First-principles data

| Crystal | Symmetry | System | Theory | Remark | Result | measured |
|---|---|---|---|---|---|---|
| ordered Ba₀.₂₅Sr₀.₇₅S | P6₃/mmc, No. 194 | - | HSE | - | density 3.804 g/cm³; mean distance to the nearest neighbour 3.070 Å; lattice constant a 8.453 Å; lattice constant c 7.456 Å; mean distance from Ba to its 6 nearest neighbours 3.071 Å; mean distance from Sr to its 6 nearest neighbours 3.071 Å | - |
| Ru₃RhAl₄ | I4/mmm, No. 139 | - | GGA-PBEsol | - | elastic constant C33 355.4 GPa; elastic constant C44 129.7 GPa; Poisson's ratio (Hill average) 0.271; longitudinal speed of sound in a polycrystal 6.809 km/s; transverse speed of sound in a polycrystal 3.817 km/s; elastic Debye temperature 535.9 K | - |
| TiP2O6F2 | P-3m1 | - | r²SCAN | doubtful | mean electron mass 1.46 electron masses | - |
| ordered Cd₀.₅Hg₀.₂₅Zn₀.₂₅S | Pm, No. 6 | phosphorus replacing sulfur (next to 3 Cd and 1 Zn), with 25% phosphorus | GGA-PBEsol | - | calculated gap between filled and empty levels 0.000 eV | - |
| PdNi₂ | P3̄m1, No. 164 | (101̄0)-oriented surface, slab thickness = 4.5 Å | GGA-PBEsol | - | net moment 0.58 μB per atom | - |
| Mn₃WO₆ | R3̄, No. 148 | neutral manganese-on-tungsten antisite (site 1 of 2), 40-site supercell | HSE | not the ground state | calculated widest gap near the Fermi level 0.736 eV; calculated gap between filled and empty levels 0.517 eV; net spin moment of the cell 61 μB; largest spin moment on one atom 4.321 μB | - |
| Mg2HfZn3 | P4/mmm | - | PET-OMAD-S (machine-learned potential) | - | volume 17.1 Å³ per atom | - |
| Ga₃Al₂N₂As₃ | Cm, No. 8 | beryllium replacing aluminum (next to 2 N), site fraction 1/8 | PET-OMAD-S+D3(BJ) (machine-learned potential) | - | substitution energy 1.01 eV | - |
| HfTa₂Ge₂ | P4/mbm, No. 127 | (100)-oriented surface, slab thickness = 6.9 Å | r²SCAN+SOC | - | work function 4.45 eV | - |
| ordered Si₀.₅Ge₀.₅ | Pmmn, No. 59 | bismuth replacing silicon, site fraction 1/16 | r²SCAN+SOC | doubtful: it includes the strain energy of another functional's geometry | substitution energy 1.69 eV | - |
| Ag3Zn2Al6 | R-3m | - | BEEF-vdW | - | density of states within about 0.4 eV of the Fermi level 0.332 states/eV per atom | - |
| Ge2Se3 | C2/m | - | rev-vdW-DF2 | - | density of states within about 0.4 eV of the Fermi level 0.462 states/eV per atom | - |
| α-CdP₂ | - | - | r²SCAN | - | volume 23.3 Å³ per atom | volume 23.07 Å³/atom (diffraction) |
| MgScZn₃ | P2₁/m, No. 11 | neutral scandium self-interstitial, 40-site supercell | r²SCAN | - | density of states within about 0.4 eV of the Fermi level 0.479 states/eV per atom | - |
| SrSnS2 | P21/m | (010) surface, 4.1 Å film | HSE | - | ionization potential 4.85 eV | - |
| NbVO₅ | P2₁/m, No. 11 | (010)-oriented surface, slab thickness = 3.7 Å | HISS | - | calculated smallest direct gap 4.631 eV | - |
| Cr₃Fe | R3̄m, No. 166 | - | MS1 | - | net moment 0.49 μB per atom | - |
| Co₃Ni₃Cu | P6₃/m, No. 176 | (0001)-oriented surface, slab thickness = 10.0 Å | LDA | - | net moment 0.97 μB per atom | - |
| Sc₃CuAl₂ | P4/mmm, No. 123 | (101)-oriented surface, slab thickness = 6.1 Å | SevenNet-0 (machine-learned potential) | - | surface energy 1.32 J/m² | - |
| ordered W₀.₅Mo₀.₅ | - | thin (111)-oriented layer, about 7 Å thick, with ruthenium in place of the outermost tungsten | HISS | - | work function 4.61 eV | - |
| Cr3Si-type Mo₃Si | - | gold replacing molybdenum, site fraction 1/24 | HSE | - | density of states within about 0.4 eV of the Fermi level 0.418 states/eV per atom | - |
| TaCuGa₂ | P4/mmm, No. 123 | - | HSE | - | density of states within about 0.4 eV of the Fermi level 0.169 states/eV per atom | - |
| Li₂MgSnSe₃S | Pc, No. 7 | - | PBE0 | - | calculated band gap 3.72 eV | - |
| La₃Zn₂Al | P4/mmm, No. 123 | - | PET-OMat-S (machine-learned potential) | - | elastic constant C44 34.60 GPa; Poisson's ratio (Hill average) 0.282; longitudinal speed of sound in a polycrystal 3.595 km/s; transverse speed of sound in a polycrystal 1.980 km/s; elastic Debye temperature 219.3 K | - |